Computed values

## A15 GaMo3
PBEsol results
ρ_calc: 10.00 g/cc
mean nearest-neighbour distance: 2.530 Å
unit cell dimension a: 4.915 Å
average of the 14 shortest interatomic distances from the Mo site: 2.856 Å
experiment: a = 4.943 Å (β-W type)

## Ge2HfO8Si (P3), (0001)-plane biaxial strain: +1.2%
CHGNet 0.3.0 (machine-learned potential) results
ΔE vs. the undeformed cell: 0.683 meV per atom
half-trace of the in-plane stress tensor (compression negative): 0.443 GPa

## PbVO3 (P4mm), +1.6% biaxial strain in the (110) plane
HSE06 results
largest atomic spin magnetic moment: 1.015 Bohr magnetons

## Mg2IBr3, sheet
rev-vdW-DF2 results
average electron effective mass: 0.32 m_0

## barium calcium sulfide BaCa2S3 (P-3m1)
PBEsol results
E_f: -2.15 eV per atom

## tungsten chromium oxide WCr3O12 (Pm)
vdW-DF-cx results
orientationally averaged effective hole mass (harmonic average): 2.269 m_0

## intermetallic PtAgCu3 (R3m)
MACE-MPA-0 (machine-learned potential) results
elastic stiffness coefficient c44: 41.52 GPa
Poisson's ratio (Voigt–Reuss–Hill average): 0.340
vL (polycrystal): 4.226 km s⁻¹
transverse sound velocity vt of the polycrystalline aggregate: 2.083 km s⁻¹
Debye temperature ΘD from the average sound velocity: 288.0 K

## AlAsBSb (R3m)
PBE results
remark: without LO-TO splitting
ω_max(Γ): 585 cm-1

## Cd6S5Se (P-3m1)
MACE-MPA-0 (machine-learned potential) results
bulk modulus: 68 GPa

## Cd7S4Se3 (R3m)
PBEsol+D3(BJ) results
volume: 25.1 A^3/atom

## Hg4SSeTe2 (Cm), at the lattice parameters of Cd4SSeTe2
PBEsol results
remark: doubtful
DOS within ~0.2 eV of EF: 0.056 states/eV per atom

## indium gallium nitride InGaN2 (R3m), -1% axial strain in the [0001] direction
PBE results
computed Eg (direct): 0.299 eV
experiment: In0.5Ga0.5N (alloy, wurtzite, P63mc): band gap = 1.75 eV (film, 295 K, optical absorption)

## tantalum niobium carbide TaNbC2 (R-3m), ε_biax = +3.6% in the (0001) plane, all other strains zero
PBEsol results
computed band gap Eg: 0.00 eV

## HfPtS2Se2 (P3m1), -1% axial strain in the [1-100] direction
PBE+D3(BJ) results
remark: doubtful: the gap is so narrow that the bands may be inverted
average electron effective mass: 0.48 m_0

## AuAl3 (Fm-3m)
PBE results
avg. Fermi velocity vF: 9.991 10⁵ m/s

## GeNiPdSi (Pmn21), (100)-plane biaxial strain: -0.5%
revPBE results
volume: 14.7 A^3/atom

## Sc4GaN5 (R-3m)
PBE results
computed band gap Eg: 0.36 eV

## intermetallic TiMoCo4 (F-43m), +1% axial strain in the [111] direction
optB88-vdW results
computed band gap Eg: 0.00 eV

## intermetallic HfWFe2 (P4/mmm)
SevenNet-l3i5 (machine-learned potential) results
arithmetic mean of the Voigt and Reuss shear moduli: 42.36 GPa
Hill-averaged Young's modulus: 118.3 GPa
Poisson's ratio (Voigt–Reuss–Hill average): 0.397
vL (polycrystal): 4.289 km s⁻¹
transverse sound velocity vt of the polycrystalline aggregate: 1.774 km s⁻¹
Debye temperature ΘD from the average sound velocity: 244.4 K

## BaCaSi4 (C2221), +0.75% biaxial strain in the (010) plane
SevenNet-0 (machine-learned potential) results
volume: 23.7 A^3/atom

## MoPtS2Te2 (P3m1)
LDA results
DOS within ~0.2 eV of EF: 0.586 states/eV per atom

## cesium barium lead chloride Cs2BaPbCl6 (P4/mmm), P = 6 GPa
PBE results
computed Eg (direct): 2.303 eV

## FeB-type hafnium monosilicide (Pnma), (100)-plane biaxial strain: +1.2%
PBEsol results
DOS within ~0.2 eV of EF: 0.219 states/eV per atom
ΔE vs. the undeformed cell: 4.171 meV per atom
half-trace of the in-plane stress tensor (compression negative): 3.400 GPa

## gallium aluminum arsenide Ga3Al5As8 (P3m1), (11-20)-plane biaxial strain: +2.4%
LDA results
computed band gap Eg: 0.61 eV

## CGe7 (P-43m), (001)-plane biaxial strain: +3%
SevenNet-l3i5 (machine-learned potential) results
ΔE vs. the undeformed cell: 8.083 meV per atom
half-trace of the in-plane stress tensor (compression negative): 2.062 GPa

## intermetallic Th3In5 (Cmcm)
PBEsol results
DOS within ~0.4 eV of EF: 0.542 states/eV per atom

## cadmium mercury sulfide Cd5HgS6 (P3m1), [0001], [11-20] shear strain component = +3.38%
AM05 results
computed band gap Eg: 0.63 eV

## lead hafnium titanium oxide Pb2HfTiO6 (P4/mmm)
PBEsol results
volume: 13.1 A^3/atom

## C8Si7Sn (Cm), P = 3 GPa
r²SCAN results
computed band gap Eg: 1.95 eV

## Li4GeCO6 (C2)
PBEsol results
orientationally averaged effective hole mass (harmonic average): 2.232 m_0

## Cd3GeO6Zn2 (P3m1)
MACE-MPA-0 (machine-learned potential) results
min. optical phonon freq. at Γ (imag. as negative): -29.62 cm-1

## H12CuSnN2O6 (P-1), +1.5% biaxial strain in the (100) plane
PBEsol+D3 results
magnetic moment: 0.05 μ_B/atom